Simulation summary

ZrHfCu₂ in Pmma, orthorhombic | GGA-PBE | mean atomic volume: 17.4 Å3/atom
Ge₂Si in Imm2, orthorhombic | r²SCAN | mean atomic volume: 21.8 Å3/atom
MgZnO₂ in P6̄m2, hexagonal, +1.6% uniaxial strain along [0001] | r²SCAN | mean atomic volume: 11.2 Å3/atom
hexagonal close-packed Ir | r²SCAN+rVV10 | mean atomic volume: 14.3 Å3/atom; vs measured: Ir (Fm-3m): volume = 14.15 Å³/atom (diffraction)
GaBP₂ in P3m1, trigonal, +2% biaxial strain in the (0001) plane | SCAN | mean atomic volume: 16.5 Å3/atom
Mg14AlGa in Amm2 | PET-OMat-S (machine-learned potential) | mean atomic volume: 21.9 Å3/atom
TaTi₃Si₂Ge₂ in Pmmm, orthorhombic, -1.5% biaxial strain in the (100) plane | GGA-PBE | mean atomic volume: 15.5 Å3/atom
Cd₄Zn₂S₃Se₃ in P3m1, trigonal, -0.75% biaxial strain in the (0001) plane | PET-OMAD-S (machine-learned potential) | mean atomic volume: 24.3 Å3/atom